double perovskite AgCs₂F₆In (Fm3̄m); MACE-MPA-0 (machine-learned potential); volume: 20 Å³/atom
cubic O₃SrTi (Pm3̄m); PET-OMAD-S (machine-learned potential); volume: 12 Å³/atom [lab value: volume 11.85 Å³/atom (diffraction)]